DFT results

DFT-r2SCAN gives monoclinic Nd₂CoGe₂ [C2/m] (remark: 4f moments left out) a largest atomic magnetic moment of 1.54 μB and a spin polarization ratio at the Fermi energy (absolute value) of 0.00 %. DFT-HSE06 gives cubic SrPdH₆ [F-43m] a calculated direct band gap of 4.14 eV. DFT-r2SCAN predicts that tetragonal Na₈Li(CN₂)₃(N₃)₃ [P4/mmm] has a ρ_calc of 2.05 g/cm³, a formation energy with respect to competing phases of 35 meV per atom and a cohesive energy of 4.25 eV per atom. strained cells' levels (r2SCAN, without spin-orbit coupling) gives tetragonal Ba₄BiNSe [I4mm] (temperature: 600, bands: hse06, carriers: holes, doping: 19) a deformation potential E_def of the valence band of 1.3 eV. DD-RSH-CAM with spin-orbit coupling gives hexagonal AlNb₃O₆ [P6₃22] a calculated electronic band gap of 2.12 eV. DFT-r2SCAN predicts that the (105) tetragonal BePt₄S₅ surface [P-4m2] (remark: may be polar) has an E_surf of 1.03 J/m². phonons alone in r2SCAN, at 300 K predicts that orthorhombic hafnium digermanide [Fddd] has an electron λ_mfp (300 K, r2SCAN) of 9.6 nm. strained cells' levels (r2SCAN, without spin-orbit coupling) predicts that orthorhombic MgCdSb₄ [F222] (temperature: 600, bands: hse06, carriers: holes, doping: 19) has a deformation potential E_def of the valence band of 1.2 eV. r2SCAN+rVV10 predicts that orthorhombic Na₄AgAlTe₄ [Pbca] has a magnetic moment of 0.00 Bohr magnetons per atom. a fit to the RPA's screening (on r2SCAN's bands) gives orthorhombic aluminum antimonate [Cmmm] an inverse screening radius of 1.48 Å⁻¹. r2SCAN+U predicts that NaFeO2 [Pna21] has a bulk modulus B0 of 77 GPa. DFT-r2SCAN gives the (10-1) monoclinic Ga₂OF₄ surface [P2₁/c] an E_surf of 0.59 J/m². a learned potential, on a structure that the potential relaxed and DFT didn't gives rhombohedral AgRh₃As₂Se₆ [R-3] a MLIP-relaxed volume (no DFT relaxation) of 18.45 Å³ per atom, a ΔEf with both energy and relaxation from an ML potential instead of DFT of -0.449 eV per atom and an energy relative to competing phases from a machine-learning potential, on a geometry optimized with the potential but not with DFT of 68 meV per atom. DFT-r2SCAN predicts that hexagonal MgReC₂ [P6₃/mmc] has a bulk modulus B0 of 229 GPa. HSEsol, of the electrons alone, at long wavelengths gives GeS [P63mc] a birefringence Δn of 0.868 and a refractive index of 2.349. Measurements on GeS (Pnma) find a refractive index of 3.5 (single crystal, 298 K, zero-frequency limit, electronic part only). G₀W₀@r2SCAN, with spin-orbit coupling where it matters, at 300 K predicts that spinel zinc thioaluminate has a hole DOS effective mass (G0W0) of 5.68 m_e. DFT-HSE06 gives cubic InAl₃N₄ [P-43m] (temperature: 300) a κL,c (300 K, BTE, HSE06) of 103.14 W/mK. DFT-HSE06 predicts that defect chalcopyrite CdAl₂Te₄ has a calculated direct band gap of 2.58 eV. DFT-HSE06 gives orthorhombic Cs₂ZnPb [Cmcm] a magnetic moment of 0.00 Bohr magnetons per atom. DFT-r2SCAN predicts that the (201) monoclinic Ni₃Rh₈ surface [C2/m] has a work function φ of 4.77 eV. DFT-HSE06 gives tetragonal HgGa₂SiSb₄ [I-42m] a calculated direct band gap of 0.36 eV. DFT-r2SCAN predicts that monoclinic MgAl₂HfN₄ [Pc] has a maximum electromechanical coupling coefficient k_t² of 16.4 %, a piezoelectric charge coefficient d33 along the direction of its maximum of 16.3 pC/N, a maximum longitudinal piezoelectric stress coefficient of 2.05 C/m2, a maximum effective transverse piezoelectric coefficient e31,f of 1.83 C/m2, a piezoelectric voltage coefficient g33 along the direction of its maximum of 117.0 mV m/N and a highest thin-film figure of merit for energy harvesting (e31,f²/ε) of 28.3 GPa. r2SCAN+U+rVV10 gives trigonal MnV₅Cl₁₂ [P-3m1] a bulk modulus B0 of 28 GPa. DFT-r2SCAN predicts that tetragonal CaBeGe [I4₁md] has a bulk modulus B0 of 65 GPa. DFT-HSE06 gives cubic Ba₄CaTiNb₂O₁₂ [Fd-3m] a calculated electronic band gap of 3.91 eV. a learned potential, harmonic, on a structure that the potential relaxed and DFT didn't predicts that wurtzite magnesium oxide has a minimum optical mode frequency at Γ from a machine-learning force field (MLFF, imaginary modes negative) of 203 1/cm, a highest Γ-point phonon frequency without LO-TO splitting (machine-learning potential) of 550 1/cm, a lowest phonon frequency at cell-doubling wavevectors from a machine-learning potential (negative if imaginary) of 146 1/cm, an imaginary soft-mode frequency from an ML potential (most negative value, 0 if none) of 0 1/cm, a MLIP maximum phonon frequency of 770 1/cm and an average phonon frequency from a machine-learning interatomic potential of 414 1/cm. As measured, MgO (rocksalt, Fm-3m) has a highest zone-centre phonon of 396 cm⁻¹ (single crystal, 300 K, infrared spectroscopic ellipsometry). r2SCANh predicts that tetragonal BaCd(O₂)₂ [I4₁/a] has a calculated direct band gap of 2.78 eV, a ρ_calc of 5.29 g/cm³ and a formation energy with respect to competing phases of 517 meV per atom. DFT-HSE06 gives orthorhombic Tm₃YO₆ [Ibca] a mean atomic volume of 14.2 Å³ per atom. DD-r2SCANH with spin-orbit coupling predicts that Cs2HgSiTe4 [C2/c] has a calculated electronic band gap of 2.11 eV. r2SCANh predicts that orthorhombic rhodium vanadate [Pnc2] has a magnetic moment of 0.00 Bohr magnetons per atom. DFT-r2SCAN predicts that tetragonal ZrCd [P4/mmm] (remark: the magnetic order is undecided) has a magnetic moment of 0.00 Bohr magnetons per atom. DFT-HSE06 gives rhombohedral CaPb₂TeO₆ [R3] a ΔEf of -1.49 eV per atom.